First-principles data

Task: estimate the DFT-PBEsol result for barium strontium hafnium oxide (BaSrHf2O6) [P4/mmm, no. 123] (-3% equibiaxial strain in (110)).
Answer: lattice constant a 4.107 Å, lattice constant c 8.002 Å, density 8.350 g/cm³, mean distance to the nearest neighbour 2.183 Å, shortest distance from Ba to its first shell of neighbours 2.829 Å and longest distance from Ba to its first shell of neighbours 2.978 Å

Q: What does DFT (LDA) give for niobium molybdenum nitride (NbMo2N3) [P-3m1, no. 164]?
A: The formation energy is -1.25 eV per atom.

Task: estimate the PET-OMAD-S (machine-learned potential) result for lead cadmium selenide (PbCdSe2) [P3m1, no. 156].
Answer: volume 32.9 Å³ per atom

Task: estimate the rigid-ion Morse (force field) result for zirconium orthosilicate (ZrSiO4) [P4/nbm, no. 125] ([100]–[001] shear strain: +1.5%).
Answer: energy relative to the unstrained cell 0.889 meV/atom and shear stress 1.927 GPa

As measured, ZrO2 (P42/nmc) has a volume of 11.13 Å³/atom (diffraction).
Task: estimate the optB88-vdW result for zirconium oxide (ZrO2) [P42/nmc, no. 137].
Answer: volume 11.5 Å³ per atom

Task: estimate the HSE06@PBE result for Al4 B3 P7 [Cm, no. 8] (+0.5% equibiaxial strain in (001)).
Answer: theoretical smallest direct gap 1.724 eV

Q: What does HSE06@PBE give for Br5 Ge2 K1 [I4/mcm, no. 140]?
A: The theoretical band gap is 2.94 eV.

Task: estimate the DFT-PBE result for a 2D sheet of Se3 Te1 W2 (+3.2% in-plane biaxial strain).
Answer: theoretical band gap 1.07 eV

Experimentally, TiO2 (P42/mnm) has a volume of 10.39 Å³/atom (diffraction).
Task: estimate the DFT (LDA) result for fluorite TiO2 [Fm-3m].
Answer: volume 8.9 Å³ per atom

Q: What does DFT-PBE give for WN [P63/mmc] (+1.5% biaxial strain in the (0001) plane)?
A: The theoretical band gap is 0.00 eV.

Q: What does DFT-PBE give for Hf2 N1 P1 [R-3m, no. 166]?
A: The density is 11.26 g/cm³, the mean distance to the nearest neighbour is 2.385 Å, the lattice constant a is 3.415 Å, the lattice constant c is 17.61 Å and the mean distance from the Hf site to its 3 nearest neighbours is 2.303 Å.

Task: estimate the DFT-PBE result for lead zinc sulfide (PbZnS2) [R-3m, no. 166].
Answer: elastic constant C33 112.9 GPa and elastic constant C44 24.19 GPa